DFT results

- InAlN2 (P3m1): PBEsol on HSE06 bands + SOC electron mobility (directional average, 300 K) 902.9 cm²/Vs, ab-plane electron mobility μe at T = 300 K 864.4 cm²/Vs, electron mobility (∥ c, 300 K) 980.1 cm²/Vs, average in-plane electron mobility at 300 K (strain plane) 864.4 cm²/Vs, out-of-plane component of the electron mobility μn under in-plane strain (300 K) 980.1 cm²/Vs, one-third of the trace of the hole mobility tensor at 300 K 34.85 cm²/Vs
- hexagonal MgZnO2 (P-6m2): PBEsol on HSE06 bands + SOC electron mobility (directional average, 300 K) 218.4 cm²/Vs, ab-plane electron mobility μe at T = 300 K 229.4 cm²/Vs, electron mobility (∥ c, 300 K) 196.4 cm²/Vs, average in-plane electron mobility at 300 K (strain plane) 229.4 cm²/Vs, out-of-plane component of the electron mobility μn under in-plane strain (300 K) 196.4 cm²/Vs
- zincblende GaSb (F-43m), -2% axial strain in the [001] direction: PBEsol on HSE06 bands + SOC electron mobility (directional average, 300 K) 22340 cm²/Vs, electron mobility parallel to the applied stress at 300 K 23960 cm²/Vs, μn (⊥ stress, avg., 300 K) 21530 cm²/Vs, one-third of the trace of the hole mobility tensor at 300 K 2429 cm²/Vs, hole mobility along the stress direction at 300 K 3792 cm²/Vs, average hole mobility perpendicular to the stress at 300 K 1747 cm²/Vs [experiment: unstrained GaSb (sphalerite, F-43m): electron mobility 4000 cm²/(V s) (298 K), hole mobility 1400 cm²/(V s) (298 K)]
- ZnTe (F-43m), +3% biaxial strain in the (001) plane: PBEsol on HSE06 bands + SOC electron mobility (directional average, 300 K) 1357 cm²/Vs, average in-plane electron mobility at 300 K (strain plane) 1349 cm²/Vs, out-of-plane component of the electron mobility μn under in-plane strain (300 K) 1371 cm²/Vs, one-third of the trace of the hole mobility tensor at 300 K 258.9 cm²/Vs, in-plane averaged hole mobility μh (strained plane, T = 300 K) 210.3 cm²/Vs, μh (300 K, perpendicular to the strained plane) 356.0 cm²/Vs [experiment: unstrained ZnTe (F-43m): electron mobility 340 cm²/(V s) (298 K), hole mobility 100 cm²/(V s) (298 K)]
- zincblende InP (F-43m), +1.2% axial strain in the [111] direction: PBEsol on HSE06 bands + SOC electron mobility (directional average, 300 K) 3858 cm²/Vs, electron mobility parallel to the applied stress at 300 K 3967 cm²/Vs, μn (⊥ stress, avg., 300 K) 3804 cm²/Vs, one-third of the trace of the hole mobility tensor at 300 K 196.5 cm²/Vs, hole mobility along the stress direction at 300 K 93.46 cm²/Vs, average hole mobility perpendicular to the stress at 300 K 248.1 cm²/Vs [experiment: unstrained InP (F-43m): hole mobility 150 cm²/(V s) (295 K); unstrained InP (sphalerite, F-43m): electron mobility 4600 cm²/(V s) (298 K)]
- tetragonal B3N2P (I-4m2): PBEsol on HSE06 bands + SOC electron mobility (directional average, 300 K) 492.7 cm²/Vs, ab-plane electron mobility μe at T = 300 K 448.8 cm²/Vs, electron mobility (∥ c, 300 K) 580.4 cm²/Vs, one-third of the trace of the hole mobility tensor at 300 K 116.1 cm²/Vs, 300 K ab-plane hole mobility μh 155.2 cm²/Vs
- zincblende HfC: PBEsol on HSE06 bands + SOC electron mobility (directional average, 300 K) 333.6 cm²/Vs
- tetragonal AlBAs2 (P-4m2), +0.5% axial strain in the [100] direction: PBEsol on HSE06 bands + SOC (remark: doubtful) electron mobility (directional average, 300 K) 196.5 cm²/Vs, electron mobility parallel to the applied stress at 300 K 238.9 cm²/Vs, one-third of the trace of the hole mobility tensor at 300 K 786.1 cm²/Vs, hole mobility along the stress direction at 300 K 488.8 cm²/Vs, average hole mobility perpendicular to the stress at 300 K 934.7 cm²/Vs
- c-BN, (001)-plane biaxial strain: +2%: PBEsol on HSE06 bands + SOC electron mobility (directional average, 300 K) 974.1 cm²/Vs, average in-plane electron mobility at 300 K (strain plane) 1206 cm²/Vs, out-of-plane component of the electron mobility μn under in-plane strain (300 K) 511.0 cm²/Vs, one-third of the trace of the hole mobility tensor at 300 K 533.3 cm²/Vs, in-plane averaged hole mobility μh (strained plane, T = 300 K) 552.4 cm²/Vs, μh (300 K, perpendicular to the strained plane) 495.2 cm²/Vs [experiment: BN (cubic, F-43m): hole mobility 500 cm²/(V s) (300 K, p-type, acceptor concentration 5e18 cm-3); unstrained BN (cubic, F-43m): electron mobility 200 cm²/(V s) (300 K)]
- rhombohedral TiSiC2 (R3m), (0001)-plane biaxial strain: +1.5%: PBEsol on HSE06 bands + SOC (remark: doubtful) electron mobility (directional average, 300 K) 70.12 cm²/Vs, average in-plane electron mobility at 300 K (strain plane) 74.51 cm²/Vs, out-of-plane component of the electron mobility μn under in-plane strain (300 K) 61.36 cm²/Vs
- rocksalt CaTe: PBEsol on HSE06 bands + SOC electron mobility (directional average, 300 K) 93.87 cm²/Vs, average in-plane electron mobility at 300 K (strain plane) 93.87 cm²/Vs, out-of-plane component of the electron mobility μn under in-plane strain (300 K) 93.87 cm²/Vs, one-third of the trace of the hole mobility tensor at 300 K 77.32 cm²/Vs, in-plane averaged hole mobility μh (strained plane, T = 300 K) 77.32 cm²/Vs, μh (300 K, perpendicular to the strained plane) 77.32 cm²/Vs
- rhombohedral AlBNAs (R3m), -3% axial strain in the [0001] direction: PBEsol on HSE06 bands + SOC electron mobility (directional average, 300 K) 360.3 cm²/Vs, electron mobility parallel to the applied stress at 300 K 366.2 cm²/Vs, μn (⊥ stress, avg., 300 K) 357.4 cm²/Vs
- MgZnTe2 (P-4m2), -4.5% biaxial strain in the (001) plane: PBEsol on HSE06 bands + SOC electron mobility (directional average, 300 K) 680.6 cm²/Vs, average in-plane electron mobility at 300 K (strain plane) 680.3 cm²/Vs, out-of-plane component of the electron mobility μn under in-plane strain (300 K) 681.1 cm²/Vs, one-third of the trace of the hole mobility tensor at 300 K 171.5 cm²/Vs, in-plane averaged hole mobility μh (strained plane, T = 300 K) 205.3 cm²/Vs, μh (300 K, perpendicular to the strained plane) 103.9 cm²/Vs
- antifluorite Li2S: PBEsol on HSE06 bands + SOC electron mobility (directional average, 300 K) 130.2 cm²/Vs
- tetragonal OsAl2 (I4/mmm), (110)-plane biaxial strain: -0.5%: PBEsol on HSE06 bands + SOC electron mobility (directional average, 300 K) 111.1 cm²/Vs, average in-plane electron mobility at 300 K (strain plane) 115.3 cm²/Vs, out-of-plane component of the electron mobility μn under in-plane strain (300 K) 102.9 cm²/Vs
- zincblende CdSe, (001)-plane biaxial strain: -1%: PBEsol on HSE06 bands + SOC electron mobility (directional average, 300 K) 766.8 cm²/Vs, average in-plane electron mobility at 300 K (strain plane) 765.4 cm²/Vs, out-of-plane component of the electron mobility μn under in-plane strain (300 K) 769.7 cm²/Vs, one-third of the trace of the hole mobility tensor at 300 K 55.73 cm²/Vs, in-plane averaged hole mobility μh (strained plane, T = 300 K) 59.65 cm²/Vs, μh (300 K, perpendicular to the strained plane) 47.88 cm²/Vs [experiment: unstrained CdSe (zincblende, F-43m): hole mobility 10 cm²/(V s) (intrinsic); unstrained CdSe (β, F-43m): electron mobility 500 cm²/(V s) (single crystal, 300 K, largest measured, nearly pure)]